First-principles data

NiO (nickel oxide) [No. 63] by r2SCAN meta-GGA → volume per atom 9.1 Å³/atom; vs measured: NiO (Fm-3m): volume = 9.12 Å³/atom (diffraction)
CdPbF₆ [No. 148], under biaxial strain of -1.5% in the (0001) plane by OFR2 → volume per atom 14.9 Å³/atom
MnIrCoGe [No. 216], under an applied pressure of 3 GPa by PET-OMat-S (machine-learned potential) → volume per atom 13.1 Å³/atom
CaZrP₂O₈ [No. 12] by DFT (PBEsol) → volume per atom 13.2 Å³/atom
La2AgF8 [C2/m] by PET-MAD-S 1.6 (machine-learned potential) → volume per atom 16.6 Å³/atom
Rb4H2O2BrCl [Pm] by optPBE-vdW → volume per atom 25.8 Å³/atom
PtIn2 [Fm-3m] by DFT (PBEsol) → volume per atom 21.6 Å³/atom; vs measured: volume = 21.48 Å³/atom (diffraction)
Sc4BiSb3 [Cmmm] by r2SCAN+SOC → volume per atom 25.8 Å³/atom
Nb₃Ru [No. 225] by MACE-MPA-0 (machine-learned potential) → volume per atom 16.9 Å³/atom
MgSnAs₂ [No. 33] by r2SCAN+D3(BJ) → volume per atom 27.2 Å³/atom
ZnGeS₃ [No. 148] by r2SCAN meta-GGA → volume per atom 19.8 Å³/atom
SrMg₂P₂ [No. 164], +0.8% [0001] uniaxial strain by DFT-LDA → volume per atom 22.4 Å³/atom
Ba₂MgTe₂F₂ [No. 115] by PBEsol+D3 → volume per atom 27.3 Å³/atom
PbCdSn₂Te₃Se [No. 47] by HSE06 hybrid DFT → volume per atom 30.5 Å³/atom
Cu2CdGeSeTe3 [Cm], +1.5% biaxial strain in the (001) plane by SG4 → volume per atom 26.7 Å³/atom
LiSnN [No. 186] by MACE-MPA-0 (machine-learned potential) → volume per atom 15.0 Å³/atom
AuCuHgSiS₄ [No. 82] by HSE06 hybrid DFT → volume per atom 20.7 Å³/atom
Ba₂Nb₂O₇ [No. 12] by DFT-LDA → volume per atom 19.3 Å³/atom
ScHfAl [No. 129] by HSE06 hybrid DFT → volume per atom 22.2 Å³/atom
Mg6Bi2N [Fm-3m] by HSEsol+SOC → volume per atom 20.1 Å³/atom
NiAuAgIn₂ [No. 156] by HISS → volume per atom 19.0 Å³/atom
Zn₅NiO₆ [No. 12] by PET-OMat-S (machine-learned potential) → volume per atom 10.1 Å³/atom
Sn₃SeS₅ [No. 156], under biaxial strain of +0.75% in the (0001) plane by rVV10 → volume per atom 24.3 Å³/atom
TiTa2V3C3 [P3m1] by r2SCAN+SOC → volume per atom 12.2 Å³/atom